Calculated properties

| formula | space group | system | experiment | method | remark | result |
|---|---|---|---|---|---|---|
| calcite-type GaBO3 | R-3c, rhombohedral | - | a = 4.571, c = 14.192 Å (single crystal, 293 K, single-crystal X-ray diffraction) | DFT-PBE | - | lattice constant a 4.632 Å; lattice constant c 14.43 Å |
| MoSeTe | P3m1, trigonal | 2D sheet, 2 layers | - | optB88-vdW | doubtful | ionization potential 5.7 eV |
| Ge3Sn | P3m1, trigonal | - | - | DFT-PBEsol | - | density of states within about 0.2 eV of the Fermi level 0.098 states/eV per atom |
| GaAl3O6 | R3 | Ge substituting for Ga, 1 in 4 | - | DFT (LDA) | - | substitution energy 3.0 eV |
| LiBiCl2Br2 | Cmmm, orthorhombic | 2D sheet, 3 layers | - | PBE+D3(BJ) | - | calculated band gap 2.7 eV |
| orthorhombic MgGeN2 | Pna21 | (010) surface, 6.7 Å film | - | DFT (LDA) | - | ionization potential 5.7 eV |
| Zn2Sc3GaO8 | R-3m, rhombohedral | - | - | r²SCAN+D3(BJ) | - | electron effective mass 0.35 m_e |
| Zr2Br3Cl5 | P1 | - | - | HSE06@PBE | - | calculated band gap 4.5 eV |
| HfSiO4 (110) | F-43m, cubic | 11.7 Å film | bulk HfSiO4 (amorphous): band gap 6.0 eV | PBE0@PBE | - | calculated band gap 3.4 eV |
| Al4PAsSb2 | R3m, rhombohedral | neutral As vacancy, 32-atom cell | - | DFT-HSE06 | doubtful | net spin moment of the cell 0.497 μB; largest spin moment on one atom 0.047 μB |
| Ga2NAs | R3m, rhombohedral | - | - | DFT-PBEsol | - | volume 17 Å³/atom |
| Ga2AlPAs2 (11-20) | P3m1, trigonal | 6.0 Å film | - | DFT-PBE | - | calculated smallest direct gap 0.628 eV |
| In2PSb | P-4m2, tetragonal | neutral In-on-P antisite defect, 32-atom cell | - | DFT-PBE | - | calculated gap between filled and empty levels 0.000 eV |
| layered perovskite Sr2TiO4 (001) | - | 6.3 Å film | bulk Sr2TiO4 (I4/mmm): band gap 3.52 eV (powder, 295 K, diffuse reflectance) | WC | - | calculated band gap 1.8 eV |
| brizziite (NaSbO3) | - | - | band gap 3.6 eV (ilmenite) | DFT-HSE06 | - | calculated widest gap near the Fermi level 4.506 eV; calculated gap between filled and empty levels 4.506 eV |
| ZnCd3Se4 | P-43m, cubic | - | - | DFT (LDA) | - | highest zone-centre vibration of the computed cell 205.1 cm⁻¹ |
| In3PAsSb | Cm | (010) surface, 8.7 Å film | - | SCAN | doubtful: it includes the strain energy of another functional's geometry | surface energy 0.5 J/m2 |
| Ga2O3 | - | (100)-cut slab, about 12 Å thick, with Al for the outermost Ga | - | DFT-PBE | - | ionization potential 6.7 eV |
| ZnWO4 | P2/c | (001) surface, 5.0 Å film | - | HSE06@PBE | - | calculated band gap 5.7 eV |
| AlInN2 | P4/mmm | - | - | PBE+D3 | doubtful: the cell and its end members may not have kept one structure | energy of mixing from AlN and InN in the Fm-3m structure 324.8 meV/atom |
| SnPtS4 | P2/m, monoclinic | 2D sheet, 1 layer | - | vdW-DF-cx | - | cleavage energy 0.4 J/m2 |
| PtS2 | P-3m1, trigonal | 2D sheet, 1 layer | - | DFT-PBEsol | - | electron affinity 4.4 eV |
| Rh | - | neutral N interstitial defect, 27-atom cell | - | DFT-PBEsol | - | density of states within about 0.4 eV of the Fermi level 1.330 states/eV per atom |
| HfNb2CN2 | P-3m1, trigonal | Si-for-C substitution, 1 in 4 | - | DFT-PBEsol | - | density of states within about 0.4 eV of the Fermi level 0.355 states/eV per atom |
| reidite (ZrSiO4) | I41/a, tetragonal | (101) surface plane, 12.9 Å film | - | HSE06@PBE | - | electron affinity 1.5 eV |
| HfZr2TiN4 | P4/mmm | neutral Zr vacancy, 32-atom cell | - | DFT-PBE | - | density of states within about 0.4 eV of the Fermi level 0.377 states/eV per atom |
| NbWS2Te2 | P3m1, trigonal | Bi-for-Te substitution (next to 3 Nb), 25% Bi | - | DFT (LDA) | doubtful | density of states within about 0.4 eV of the Fermi level 0.419 states/eV per atom |
| MoWSi4 | P4/nmm | - | - | DFT-PBE | without LO-TO splitting | highest zone-center phonon 436 cm-1 |
| FeN | - | (110)-cut slab, about 9 Å thick | - | DFT-r2SCAN | - | work function 5.1 eV |
| BiGaO3 (11-20) | R3c, rhombohedral | 8.3 Å film | - | DFT-PBEsol | - | electron affinity 4.2 eV |
| MoCrAl | I4mm | (110) surface, 4.4 Å film | - | PW91 | doubtful | work function 4.6 eV |
| InGaN2 (11-20) | P3m1, trigonal | 6.7 Å film | - | HSE06@PBE | - | electron affinity 4.4 eV |